{"compound": "Cs4RbCuO2Se", "space_group": "P4/mmm", "system": "fluorine on the oxygen site, 1 out of 8", "method": "r²SCAN", "lattice parameter along the a axis [Å]": 5.914, "unit cell dimension c [Å]": 9.136, "mean nearest-neighbor distance d_NN of the dopant site [Å]": 1.864, "volume change per atom [%]": 0.970}
{"compound": "In4Al3P4As3", "space_group": "P1", "method": "HSE06", "lattice parameter along the a axis [Å]": 4.092, "b [Å]": 7.074, "unit cell dimension c [Å]": 12.31}
{"compound": "Co3InN", "space_group": "Pm-3m", "method": "r²SCAN", "lattice parameter along the a axis [Å]": 3.821, "expt.": "a = 3.854 Å (powder diffraction)"}
{"compound": "La6Co2N", "space_group": "C2/m", "method": "r²SCAN", "lattice parameter along the a axis [Å]": 15.54, "b [Å]": 3.982, "unit cell dimension c [Å]": 9.027, "density [g/cm^3]": 5.985, "mean NN distance [Å]": 2.449, "conventional unit cell angle β [degrees]": 106.4}
{"compound": "tetradymite (Bi2Te2S)", "system": "phosphorus on the tellurium site, 1 out of 14", "method": "r2SCAN+D3(BJ)", "lattice parameter along the a axis [Å]": 4.233, "unit cell dimension c [Å]": 30.11, "average distance from the dopant site to its 3 nearest neighbors [Å]": 2.696, "volume change per atom [%]": -2.169}
{"compound": "La2RuZn3", "space_group": "R-3m", "method": "r²SCAN", "lattice parameter along the a axis [Å]": 5.417, "unit cell dimension c [Å]": 14.03}
{"compound": "Mg2InSbN4", "space_group": "Pmn2_1", "system": "copper on the magnesium site, 1 out of 8", "method": "r²SCAN", "lattice parameter along the a axis [Å]": 6.791, "b [Å]": 5.941, "unit cell dimension c [Å]": 5.500, "average distance from the dopant site to its 4 nearest neighbors [Å]": 2.055, "volume change per atom [%]": -0.385}
{"compound": "CaGe2O5", "space_group": "P-1", "system": "Ru substituting for Ge (site 3 of 3), 1 in 8", "method": "HSE06", "lattice parameter along the a axis [Å]": 5.366, "b [Å]": 5.625, "unit cell dimension c [Å]": 6.902, "average distance from the dopant site to its 4 nearest neighbors [Å]": 1.860, "volume change per atom [%]": 0.211}
{"compound": "Li5AuO4", "space_group": "C2/m", "system": "sulfur on the oxygen site, 1 out of 16", "method": "HSE06", "lattice parameter along the a axis [Å]": 4.747, "b [Å]": 9.624, "unit cell dimension c [Å]": 4.746, "average distance from the dopant site to its 6 nearest neighbors [Å]": 2.276, "volume change per atom [%]": 4.961}
{"compound": "IrN2", "space_group": "P21/c", "system": "Y substituting for Ir, 1 in 12", "method": "r²SCAN", "lattice parameter along the a axis [Å]": 4.877, "b [Å]": 4.947, "unit cell dimension c [Å]": 4.905, "average distance from the dopant site to its 6 nearest neighbors [Å]": 2.280, "volume change per atom [%]": 3.028}
{"compound": "Cd5ZnSe3Te3", "space_group": "P3m1", "method": "r²SCAN", "lattice parameter along the a axis [Å]": 4.429, "unit cell dimension c [Å]": 21.82}
{"compound": "Cu3Au-type PdCu3", "method": "PBEsol", "lattice parameter along the a axis [Å]": 3.654, "expt.": "a = 3.662 Å (α', ordered Cu3Au type)"}
{"compound": "scandium digermanide", "space_group": "Cmcm", "method": "PBEsol", "lattice parameter along the a axis [Å]": 3.853, "b [Å]": 14.64, "unit cell dimension c [Å]": 3.779, "density [g/cm^3]": 5.928, "mean NN distance [Å]": 2.677, "smallest interatomic separation [Å]": 2.566}
{"compound": "AuGaTe2", "space_group": "I-42d", "method": "r²SCAN", "lattice parameter along the a axis [Å]": 6.254, "unit cell dimension c [Å]": 12.28, "density [g/cm^3]": 7.218, "mean NN distance [Å]": 2.675, "avg. distance from Au to its 4 NNs [Å]": 2.727}
{"compound": "AlP3", "space_group": "R-3m", "method": "r²SCAN", "lattice parameter along the a axis [Å]": 7.140, "unit cell dimension c [Å]": 9.316, "density [g/cm^3]": 2.905, "mean NN distance [Å]": 2.274, "smallest interatomic separation [Å]": 2.202}
{"compound": "Hf3S5Te", "space_group": "P3m1", "system": "bismuth on the tellurium site, 1 out of 4", "method": "r2SCAN+D3(BJ)", "lattice parameter along the a axis [Å]": 3.657, "unit cell dimension c [Å]": 18.31, "average distance from the dopant site to its 3 nearest neighbors [Å]": 3.056, "volume change per atom [%]": -0.375}
{"compound": "V3W", "space_group": "P4/mmm", "system": "Nb substituting for W, 1 in 8", "method": "r²SCAN", "lattice parameter along the a axis [Å]": 4.290, "unit cell dimension c [Å]": 3.040, "average distance from the dopant site to its 8 nearest neighbors [Å]": 2.654, "volume change per atom [%]": 0.514}
{"compound": "vanadium", "space_group": "Im-3m", "system": "molybdenum at a substitutional site, 1 out of 32", "method": "r²SCAN", "lattice parameter along the a axis [Å]": 2.991, "average distance from the dopant site to its 8 nearest neighbors [Å]": 2.595, "volume change per atom [%]": 0.455}
{"compound": "NbPdSi", "space_group": "Pnma", "system": "lithium on the silicon site, x_Li = 12.5%", "method": "r²SCAN", "lattice parameter along the a axis [Å]": 6.475, "b [Å]": 3.730, "unit cell dimension c [Å]": 7.444, "average distance from the dopant site to its 9 nearest neighbors [Å]": 2.595, "volume change per atom [%]": -0.517}
{"compound": "W2Re2SSe7", "space_group": "P1", "method": "r2SCAN+rVV10", "lattice parameter along the a axis [Å]": 3.244, "b [Å]": 5.721, "unit cell dimension c [Å]": 13.44}
{"compound": "CaY2Te3", "space_group": "Immm", "method": "r²SCAN", "lattice parameter along the a axis [Å]": 4.387, "b [Å]": 6.216, "unit cell dimension c [Å]": 13.23, "density [g/cm^3]": 5.530, "mean NN distance [Å]": 3.097, "smallest interatomic separation [Å]": 3.085}
{"compound": "Nb12MoAl3", "space_group": "Pmmm", "system": "mercury on the aluminum site (site 1 of 2), 1 out of 6", "method": "r²SCAN", "lattice parameter along the a axis [Å]": 5.192, "b [Å]": 5.217, "unit cell dimension c [Å]": 10.39, "average distance from the dopant site to its 12 nearest neighbors [Å]": 2.970, "volume change per atom [%]": 0.786}
{"compound": "purple plague (AuAl2)", "system": "silver on the gold site, 1 out of 8", "method": "r²SCAN", "lattice parameter along the a axis [Å]": 6.011, "average distance from the dopant site to its 8 nearest neighbors [Å]": 2.614, "volume change per atom [%]": 0.249}
{"compound": "Ba2Ag2Se3", "space_group": "P-1", "system": "nickel on the silver site (site 2 of 2), 1 out of 8", "method": "r²SCAN", "lattice parameter along the a axis [Å]": 4.384, "b [Å]": 8.455, "unit cell dimension c [Å]": 11.36, "average distance from the dopant site to its 6 nearest neighbors [Å]": 2.717, "volume change per atom [%]": -1.294}
{"compound": "MnRh2Al", "space_group": "Fm-3m", "method": "PBEsol", "lattice parameter along the a axis [Å]": 5.958, "expt.": "a = 6.022 Å (L2_1 Heusler)"}
{"compound": "HfWNbC3", "space_group": "P3m1", "system": "nitrogen on the carbon site (next to 3 Hf and 3 W), x_N = 8.33%", "method": "r²SCAN", "lattice parameter along the a axis [Å]": 3.169, "unit cell dimension c [Å]": 7.778, "average distance from the dopant site to its 6 nearest neighbors [Å]": 2.322, "volume change per atom [%]": 0.013}
{"compound": "Cs3CdCl5", "space_group": "I4/mcm", "system": "gallium on the cadmium site, 1 out of 4", "method": "r²SCAN", "lattice parameter along the a axis [Å]": 9.222, "unit cell dimension c [Å]": 15.30, "average distance from the dopant site to its 4 nearest neighbors [Å]": 2.428, "volume change per atom [%]": -0.054}
{"compound": "La3B4", "space_group": "Immm", "method": "r²SCAN", "lattice parameter along the a axis [Å]": 3.184, "b [Å]": 3.885, "unit cell dimension c [Å]": 22.40}
{"compound": "W2MoAl3N6", "space_group": "P3m1", "system": "In substituting for Mo, 1 in 4", "method": "r²SCAN", "lattice parameter along the a axis [Å]": 3.022, "unit cell dimension c [Å]": 17.08, "average distance from the dopant site to its 4 nearest neighbors [Å]": 2.208, "volume change per atom [%]": 1.173}
{"compound": "Zr5AlSn3", "space_group": "P6_3/mcm", "method": "r²SCAN", "lattice parameter along the a axis [Å]": 8.710, "unit cell dimension c [Å]": 5.898, "expt.": "a = 8.618, c = 5.866 Å (polycrystal, X-ray powder diffraction)"}
{"compound": "ordered InAs0.75Sb0.25", "space_group": "Pmm2", "method": "r²SCAN", "lattice parameter along the a axis [Å]": 4.398, "b [Å]": 8.818, "unit cell dimension c [Å]": 6.213}
{"compound": "In2Te", "space_group": "Cmcm", "method": "PBEsol", "lattice parameter along the a axis [Å]": 4.305, "b [Å]": 7.487, "unit cell dimension c [Å]": 11.26, "density [g/cm^3]": 6.541, "mean NN distance [Å]": 3.110, "avg. distance from In to its 6 NNs [Å]": 3.121, "expt.": "In2Te (phase not stated): density 6.47 g/cm³"}